Calculated properties

Crystal, Symmetry, Case, Functional, Remark, Result, expt.
tetragonal ordered Sn₀.₅Ge₀.₂₅Si₀.₂₅, "I4̄2d, tetragonal", -, DFT (r2SCAN), -, B0 59 GPa, -
CaF2-type PtGa₂, -, -, "the Boltzmann equation for a metal (on r²SCAN's electron-phonon coupling, with PBEsol's spin-orbit correction)", -, "conduction-electron mean free path at 300 K calculated with r2SCAN plus any correction for spin-orbit interaction 7.5 nm; phonon contribution to the electrical resistivity at 300 K at the r2SCAN level, with any spin-orbit coupling (SOC) correction included 11.89 uOhm cm; r2SCAN resistivity of a square wire of width 8 nm at 300 K, including any spin-orbit correction 22.0 uOhm cm; electron mean free time in the Drude model at 300 K 6.34 fs; ρ_max/ρ_min over directions (r2SCAN, SOC-corrected where applicable) 1.00; r2SCAN electron-phonon resistivity at 300 K in the lowest-resistivity direction, including any SOC correction 11.89 uOhm cm", -
orthorhombic Cu2 Mo1 O4, "Fddd, orthorhombic", -, r²SCAN+U, -, crystal density 4.19 g cm⁻³; signed distance to the hull of all other phases (positive above) 76 meV/atom, -
tetragonal Hf1 Mn3 Pd12, "P4/mmm, tetragonal", (101) surface, DFT (r2SCAN), -, specific surface energy 1.86 J/m², -
rhombohedral C1 Fe3 Zn1, "R3̄m, rhombohedral", (101̄1) surface, DFT (r2SCAN), -, specific surface energy 1.95 J/m², -
CrVO4-type InPO₄, "Cmcm, orthorhombic", -, B3LYP, -, static k value 8.8, -
monoclinic As2 S3, "P2₁/c, monoclinic", -, r²SCAN+rVV10, -, r2SCAN Boltzmann-transport lattice thermal conductivity κl along the best-conducting direction at 300 K 6.41 W/mK, -
KCo2As2, I4/mmm, -, r²SCAN+rVV10, -, modulus of rigidity 38 GPa; Young's modulus 94 GPa, -
CuFeCr4Se8, F-43m, -, DFT (r2SCAN), -, V/N 20.4 Å3/atom, -
hexagonal Ga1 Ge1 Sr1, "P6₃/mmc, hexagonal", -, G0W0@r²SCAN, -, quasiparticle band narrowing at the Fermi energy (G₀W₀ on top of r²SCAN) -2 %; occupied bandwidth from G₀W₀ on top of r²SCAN 7.07 eV; G0W0 quasiparticle weight at the Fermi level (r2SCAN starting point) 0.737, -
FeB-type YCu, "Pnma, orthorhombic", -, r²SCAN+rVV10, -, "ωp,a 3.29 eV; plasma energy along the b direction 2.93 eV; c-axis plasma frequency 2.98 eV; free-carrier plasma frequency along the direction where it is highest 3.29 eV", -
cubic Al1 Ni4 U1, "F4̄3m, cubic", -, DFT-LDA, -, B0 207 GPa, -
Pd2BiPo, P-6m2, -, "r²SCAN, from the Fermi surface", -, average plasma frequency 5.77 eV, -
orthorhombic In4 Se3, "Pnnm, orthorhombic", -, HSEsol, -, V/N 27.2 Å3/atom, -
Zr3InC4, Pm-3m, -, anisotropic Eliashberg theory in r²SCAN, -, "superconducting transition temperature from anisotropic Eliashberg theory in r2SCAN, including any correction for spin-orbit coupling 0.0 K", -
CdI2-type CoI₂, -, -, r²SCAN+rVV10, -, crystal density 5.66 g cm⁻³; signed distance to the hull of all other phases (positive above) 16 meV/atom; cohesive energy 2.88 eV/atom, "density 5.68 g/cm³ (288 to 298 K), cohesive energy 2.52 eV per atom (heats of formation)"
monoclinic CuF2, P21/c, -, r²SCAN+U, -, largest atomic magnetic moment 0.80 Bohr magnetons; Js 0.00 T; energy of the lowest non-ferromagnetic order relative to the ferromagnetic state -20 meV per magnetic atom, "ordered moment 0.75 μB (for Cu, at 1.9 K, by neutron diffraction, on a powder)"
tetragonal Ge3 Ti4 V1, "I4/mcm, tetragonal", -, DFT (r2SCAN), -, calculated band gap Eg 0.00 eV, -
tetragonal Ba1 Cu2 O2, "I4₁/amd, tetragonal", "temperature: 300, mass of: O, mass: 64.0", "Boltzmann equation in r²SCAN, with O's mass set to 64", -, "r2SCAN Boltzmann-transport lattice thermal conductivity κ_lat at 300 K, averaged over x, y and z, with the mass of one element artificially changed 2.32 W/mK; lattice thermal conductivity along the most conductive direction at 300 K (BTE, r2SCAN, atomic mass of one element changed) 2.66 W/mK; smallest principal component of the lattice thermal conductivity tensor at 300 K from the Boltzmann transport equation with r²SCAN and a modified mass for one element 1.66 W/mK; r2SCAN-BTE phonon thermal conductivity anisotropy factor (highest/lowest direction) at 300 K after changing the atomic mass of one element 1.60; direction-averaged κL at 300 K without isotope scattering (r2SCAN phonon BTE, modified atomic mass for one element) 2.33 W/mK; mean fractional linewidth ⟨Γ/ω⟩ at T = 300 K from the phonon BTE (r2SCAN, one element assigned a different mass) 2.85 %", -
tetragonal Hg1 Mg1 P4 Si2, "I4̄, tetragonal", -, "AMSET without the carriers' screening of phonons (r²SCAN's bands fitted to HSE06's, with spin-orbit coupling)", -, "Fröhlich scattering fraction for holes in the impurity-free crystal at 900 K 87 %; best-to-worst-axis S²σ ratio at 900 K from AMSET, at the hole concentration that maximises the best-axis S²σ 1.2; p-type PF_max (AMSET, best axis, 900 K) 30.1 μW/(cm K²); AMSET electrical conductivity at 900 K for a hole concentration of 10¹⁹ cm⁻³ 10 S/cm; μp from AMSET at 900 K and 10¹⁹ holes/cm³ 7 cm²/Vs", -
monoclinic Cl1 S1 V1, "C2/m, monoclinic", -, DFT (r2SCAN), -, formation enthalpy -1.42 eV/atom, -
cubic ordered Mg₀.₇₅Hg₀.₂₅Te, "P4̄3m, cubic", -, DD-r²SCANH with spin-orbit coupling, -, calculated band gap Eg 2.07 eV, -
CsAlS2, C2/c, -, "r²SCAN+rVV10 with independent particles and HSE06's gap, at 589 nm", -, refractive-index anisotropy Δn at 589 nm (when below the direct energy gap) 0.064; index of refraction at λ = 589 nm (if hν is below the direct bandgap) 1.96, -
LaBiTe, P4/nmm, -, r²SCAN+rVV10, -, V/N 32.6 Å3/atom, -
orthorhombic C1 Eu1 P1 Ru2, "Cmcm, orthorhombic", -, DFT (r2SCAN), -, B0 179 GPa, -
distorted infinite-layer CaFeO₂, -, -, hybrid DFT (HSE06), without scattering by spins, "aa component of the lattice thermal conductivity tensor at 300 K (phonon Boltzmann equation, DFT-HSE06) 9.34 W/mK; lattice thermal conductivity along the b axis at 300 K from the Boltzmann transport equation with HSE06 9.34 W/mK; BTE-predicted c-direction phonon thermal conductivity κph at 300 K in HSE06 5.92 W/mK; mean lattice contribution to the thermal conductivity at 300 K with all elements monoisotopic (Boltzmann equation, HSE06) 8.25 W/mK; lattice thermal conductivity along the most conductive direction at 300 K from the Boltzmann transport equation with HSE06 9.34 W/mK", -
hexagonal Bi3 In3 Tb10, "P6̄2m, hexagonal", -, r²SCAN+rVV10, 4f moments left out; the magnetic order is undecided, magnetic moment per atom 0.06 Bohr magnetons per atom, -
SbTeSe4, P2/m, -, rev-vdW-DF2, -, calculated band gap Eg 0.00 eV, -
monoclinic O1 Zn2 Zr4, "C2/m, monoclinic", -, DFT (PBEsol), -, electrical resistivity due to phonon scattering at 300 K along the least resistive direction 51.71 uOhm cm; maximum-to-minimum directional resistivity ratio 2.79; phonon contribution to the electrical resistivity at 77 K (Ziman formula) 14.48 uOhm cm; phonon-limited TCR at 300 K 0.360 % per K; electron mean free time in the Drude model at 300 K 4.8 fs; ħω_p (PBEsol) 3.46 eV, -
chalcopyrite CuGaSe2, I-42d, (111) surface, DFT (r2SCAN), may be polar, specific surface energy 0.59 J/m², -
orthorhombic O8 Si2 V3, "Cmce, orthorhombic", -, DFT (r2SCAN), -, B0 188 GPa, -
orthorhombic Ga1 Te1 Y2, "Cmcm, orthorhombic", -, DFT (r2SCAN), -, V/N 26.5 Å3/atom, -